Calculated properties

When the (100) surface of CuAsTe in Pnma is calculated with RPBE (remark: relaxed again to a volume 9% larger than its try's), the adsorption energy of O by RPBE is 1.482 eV, the adsorption energy of OOH by RPBE is 4.29 eV and the adsorption energy of O less that of OOH by RPBE is -2.81 eV. We ran r2SCAN meta-GGA on intermetallic Co<sub>5</sub>Ni<sub>4</sub> in I4/mmm, no. 139 and found that its shear modulus is 100 GPa and its Young's modulus is 261 GPa. When sarcopside-type Ni<sub>3</sub>(PO<sub>4</sub>)<sub>2</sub> is calculated with r2SCAN+U+rVV10 (remark: the magnetic order is undecided), the net moment is 0.2 μB/atom. We ran r2SCAN meta-GGA on Ca<sub>2</sub>Pt<sub>2</sub>Sb (calcium platinum antimonide) in Immm, no. 71 and found that its bulk modulus is 89 GPa. When LaSb (Fm-3m) is measured, the bulk modulus is 71.5 GPa. When rocksalt LaSb is calculated with DFT-LDA, the bulk modulus is 61 GPa. When CuNiSe<sub>2</sub> (copper nickel selenide) in P3m1, no. 156 is calculated with r2SCAN meta-GGA, the density is 6.48 g/cm³, the energy above competing phases is 94 meV/atom, the cohesive energy is 3.60 eV/atom and the states at Fermi level is 0.49 per eV per atom. We ran r2SCAN meta-GGA on intermetallic SrRhBi in Pnma, no. 62 and found that its energy of formation is -0.6 eV/atom. When B8 F32 Ga7 Lu1 in I-42m, no. 121 (start: r²SCAN) is calculated with G0W0 from r2SCAN, the least direct gap by G0W0 from r2SCAN is 3.06 eV and the excess of the least direct gap over the band gap by G0W0 from r2SCAN is 0.02 eV. When the (100) surface of intermetallic Ti<sub>5</sub>Rh<sub>6</sub>Al in Immm, no. 71 is calculated with r2SCAN meta-GGA, the surface energy is 2.2 J/m2. We ran r2SCAN meta-GGA on La15 Lu1 O72 Si24 in P1, no. 1 and found that its energy of formation is -3.3 eV/atom. When Ca<sub>7</sub>BeMo<sub>8</sub>O<sub>32</sub> (calcium beryllium molybdenum oxide) in P1, no. 1 is calculated with r2SCAN meta-GGA, the energy of formation is -2.7 eV/atom. When ZrFe6Sn6 in P6/mmm is calculated with r2SCAN meta-GGA, the net moment is 0.0 μB/atom. We ran the study of doping limits (r2SCAN, against HSE06's band edges) on Ge1 In2 Te1 in I-42d, no. 122 and found that its n-type doping limit below the conduction-band bottom is -0.53 eV, its p-type doping limit above the valence-band top is 0.17 eV and its lower doping limit is -0.53 eV. When Cu3SbSe3 (Pnma) is measured, the volume is 20.70 Å³/atom (diffraction). When Cu3SbSe3 in Pnma is calculated with r2SCAN meta-GGA, the volume is 21 Å³/atom. When Al2 Ge1 N4 Zn1 in I-42m, no. 121 is calculated with HSE06 hybrid DFT, the calculated band gap is 4.2 eV. We ran GGA-PBEsol on intermetallic Fe<sub>9</sub>Co<sub>7</sub> in Pm-3m, no. 221 and found that its largest atomic moment is 2.70 μB, its magnetisation is 2.39 T, its size of the spin polarisation at Fermi level is 47 % and its lead of parallel spins over the best other order is 89 meV per magnetic atom. When In4Sb3As in P-43m is calculated with r2SCAN+rVV10, the bulk modulus is 49 GPa. When the (210) surface of BaSnS<sub>2</sub> (barium tin sulfide) in P2<sub>1</sub>/c, no. 14 is calculated with r2SCAN meta-GGA, the surface energy is 0.4 J/m2. We ran r2SCAN meta-GGA on the (101) surface of ThRhSi<sub>3</sub> (thorium rhodium silicide) in I4mm, no. 107 and found that its surface energy is 1.6 J/m2. We ran a learned potential, on a structure that the potential relaxed and DFT didn't on intermetallic Sc<sub>17</sub>Ru<sub>9</sub>Hg<sub>9</sub> in P4mm, no. 99 and found that its volume by a learned potential, on a structure that it relaxed and DFT didn't is 18.76 Å³ per atom, its formation energy by a learned potential, on a structure that it relaxed and DFT didn't is -0.565 eV per atom and its energy above rivals by a learned potential, on a structure that it relaxed and DFT didn't is 63 meV per atom. We ran r2SCAN meta-GGA on the (321) surface of SrMg3Zn12S16 in I-43m (remark: perhaps lowered by a distortion) and found that its surface energy is 0.6 J/m2. We ran r2SCAN+rVV10 on Tl2ZnGeTe4 in I-42m and found that its net moment is 0.0 μB/atom. When Nb<sub>2</sub>FeB<sub>2</sub> (niobium iron boride) in P4/mbm, no. 127 is calculated with r2SCAN meta-GGA, the largest atomic moment is 2.34 μB, the magnetisation is 0.00 T, the size of the spin polarisation at Fermi level is 0.00 % and the lead of parallel spins over the best other order is -50 meV per magnetic atom. When As1 Bi1 Mg2 O6 in Cmcm, no. 63 is calculated with r2SCAN meta-GGA, the volume is 13 Å³/atom. We ran r2SCAN+rVV10 on the (111) surface of CaEr<sub>2</sub>Te<sub>4</sub> (calcium erbium telluride) in P2/m, no. 10 (remark: 4f levels left out) and found that its semilocal electron affinity is 4.10 eV and its semilocal ionisation energy is 4.97 eV. We ran r2SCAN meta-GGA on the (120) surface of ZnTiNb<sub>2</sub>O<sub>8</sub> (zinc titanium niobium oxide) in P2, no. 3 and found that its surface energy is 1.1 J/m2. When the (11-1) surface of HfGe2O6 in C2/c is calculated with r2SCAN meta-GGA, the ionization energy is 8.0 eV. We ran HSE06 hybrid DFT on Sr<sub>7</sub>W<sub>4</sub>O<sub>19</sub> (strontium tungsten oxide) in C2/m, no. 12 and found that its calculated least direct gap is 4.23 eV and its calculated band gap with spin-orbit coupling is 4.18 eV. We ran r2SCAN+U on Sr<sub>15</sub>Cu<sub>8</sub>CdO<sub>24</sub> (strontium copper cadmium oxide) in C2, no. 5 and found that its shear modulus is 58 GPa and its Young's modulus is 148 GPa. When beta-VTeO<sub>4</sub> is calculated with r2SCANh (remark: the magnetic order is undecided), the net moment is 0.2 μB/atom. When the (010) surface of Cu2SiTe3 in Cc is calculated with r2SCAN+rVV10 (remark: a learned potential puts a cut that couldn't be used 0.06 J/m² lower), the semilocal electron affinity is 4.20 eV and the semilocal ionisation energy is 4.61 eV. When neutral v<sub>O</sub> in modified spinel Co<sub>2</sub>SiO<sub>4</sub> (μ_O at the O-rich limit) is calculated with r2SCAN+U, the defect formation energy is 4.7 eV.